Simulation summary

Formula & Symmetry & Case & Method & Remark & Result & experiment \\
\hline
hexagonal La2O3 & P-3m1 & +2% uniaxial strain along [0001], other dimensions held & DFT-PBE & - & avg. NN distance r$_{NN}$ 2.450 Å; smallest first-neighbour distance of lanthanum 2.371 Å; longest La–neighbour distance in the first coordination sphere 2.762 Å & - \\
ordered BaZr$_{0.5}$Ti$_{0.5}$O$_{3}$ & I4mm & constrained to the Pb$_{2}$ZrTiO$_{6}$ lattice & DFT-r2SCAN & - & avg. NN distance r$_{NN}$ 2.155 Å; ⟨d$_{NN}$⟩ (Ba site, 8-fold coordination) 2.859 Å & - \\
rhombohedral diantimony triselenide & R$\bar{3}$m & - & DFT (LDA) & - & second-order elastic constant C$_{44}$ 40.76 GPa & - \\
ordered SnSe$_{0.75}$S$_{1.25}$ & Cm & +0.75% equibiaxial strain in (001) & PET-MAD-S 1.6+D3(BJ) (machine-learned potential) & - & mean atomic volume 24.3 Å³ per atom & - \\
ordered Ga$_{0.2}$Al$_{0.8}$P$_{0.6}$As$_{0.4}$ & Imm2 & +3% equibiaxial strain in (001) & DFT-PBE & - & CBM effective mass 0.41 mₑ & - \\
ordered CdS$_{0.5}$Se$_{0.5}$ & P4/mmm & P4/mmm before relaxation & PBEsol+SOC & doubtful & electronic DOS in a window of about ±0.2 eV centered on the Fermi energy 0.124 states/eV per atom & - \\
NaMnAs & P4/nmm & sheared by +6.75% between the [110] and [001] axes & DFT-PBE & - & net spin moment 0.00 μ_B/atom & - \\
ordered W$_{0.5}$Mo$_{0.5}$Se$_{0.25}$Te$_{1.75}$ & P3m1 & -2% equibiaxial strain in (0001) & rev-vdW-DF2 & - & mean atomic volume 24.0 Å³ per atom & - \\
Ba3V2IrO9 & P63/mmc & - & PBE+U & - & ΔE$_{f}$ -2.60 eV atom⁻¹ & - \\
W$_{3}$Mo$_{4}$ & R3m & -0.75% uniaxial deformation along [0001] & DFT-PBEsol & - & length of lattice vector a 4.452 Å; length of lattice vector c 18.92 Å; density 14.35 g/cc; avg. NN distance r$_{NN}$ 2.701 Å; smallest first-neighbour distance of tungsten 2.699 Å; longest W–neighbour distance in the first coordination sphere 2.725 Å & - \\
Hf2TiO6 & P-3m1 & on the lattice of Hf2ZrO6 & SCAN & - & CBM effective mass 2.60 mₑ & - \\
HfTeO4 & Cmmm & - & DFT-PBEsol & doubtful & CBM effective mass 0.43 mₑ & - \\
Sc2Ge2Te5 & P-3m1 & +3% uniaxial strain along [1-100], other dimensions held & rev-vdW-DF2 & - & strain energy 5.717 meV atom⁻¹; uniaxial stress (+ tensile, − compressive) 2.142 GPa & - \\
Mg$_{2}$Al$_{5}$ & C2/m & - & DFT-PBEsol & - & mean atomic volume 17.9 Å³ per atom & - \\
HfO2 & P42/nmc & - & DFT (LDA) & doubtful & orientationally averaged effective hole mass (harmonic average) 1.257 mₑ & - \\
SnPtS4 & P2/m & - & PBE+D3(BJ) & without LO-TO splitting & ω$_{max}$(Γ) 332 cm-1 & - \\
beta-NaFeO2-type zinc germanium dinitride & - & +1.2% equibiaxial strain in (010) & SevenNet-0 (machine-learned potential) & - & mean atomic volume 11.9 Å³ per atom & unstrained ZnGeN2 (Pna21): volume = 11.40 Å³/atom (diffraction) \\
Ag4In2SnSb & Pmm2 & at 6 GPa & DFT-PBE & - & longest Sn–neighbour distance in the first coordination sphere 3.202 Å; change in cell volume -8.427 % & - \\
Mn$_{3}$Rh$_{3}$Sn$_{2}$ & P4mm & - & DFT-PBE & - & electronic DOS in a window of about ±0.2 eV centered on the Fermi energy 0.945 states/eV per atom; spin polarization P close to the Fermi level -5.25 %; largest single-site spin moment (m$_{max}$) 3.333 μ_B & - \\
Zn2SSe & P3m1 & -1.5% biaxial strain in the (0001) plane & DFT-PBEsol & - & theoretical band gap 1.38 eV & - \\
ordered Sn$_{0.5}$Ge$_{0.5}$ & P3m1 & - & r2SCAN+SOC & - & theoretical band gap 0.00 eV & - \\
fluorite-type PtSn2 & Fm-3m & -0.8% biaxial strain in the (001) plane & PET-OMat-S (machine-learned potential) & - & lowest zone-center optical phonon frequency (negative if imaginary) 116.3 cm-1 & - \\
La$_{2}$S$_{2}$Se & P$\bar{3}$m1 & - & SevenNet-l3i5 (machine-learned potential) & doubtful: it includes the strain energy of another functional's geometry & ΔE$_{f}$ -1.70 eV atom⁻¹ & - \\
H$_{2}$Cd$_{2}$SiO$_{5}$ & Imm2 & - & DFT-r2SCAN & - & ΔE$_{f}$ -1.72 eV atom⁻¹ & - \\